First-principles data

AM05 gives B substituting for C in LiCoC4O4 (P-43m) (6.25% B) a total magnetization of the cell of 1 μB and a maximum local spin moment of 0.499 μB. r²SCAN gives V4Co5Sb5 (I-4) an a-axis length of 9.026 Å and a length of lattice vector c of 5.747 Å. PET-OMat-S (machine-learned potential) predicts that MgHf₅Ir₆ (Immm) has an average volume per atom of 17 A^3/atom. PET-OMat-S (machine-learned potential) gives a Ni-on-Cu substitution in Ag₃Cu (P6̄m2) (1 in 9) a substitution energy E_sub of 0.3 eV. GGA-PBEsol gives the (010) surface of In2F3 (C2/m) (8.6 Å film) a valence band maximum below the vacuum level of 5.1 eV. HSE06 predicts that a Co-on-Ag substitution in orthorhombic AgCNS (Pnnm) (1 in 8) has a calculated largest energy gap near the Fermi level of 2.174 eV, a calculated energy separation between the highest filled and lowest empty states of 2.174 eV, a total magnetization of the cell of 2 μB and a maximum local spin moment of 1.800 μB. Experimentally, AgCNS (C2/c) has a band gap of 3.4 eV (powder, nanostructure, diffuse reflectance). GGA-PBEsol predicts that Fe₄CoAl₂ (R3̄m) has a magnetic moment per atom of 1.1 μ_B/atom. v2-sregTM predicts that neutral antisite Mn on the Al sublattice (site 1 of 3) in MnAl₅ (P6₃22) (36-atom cell) has an electronic density of states near the Fermi level (within about 0.4 eV) of 0.409 states/eV per atom, a spin polarization near the Fermi level of 6.72 %, a total magnetization of the cell of 8.677 μB and a maximum local spin moment of 2.741 μB.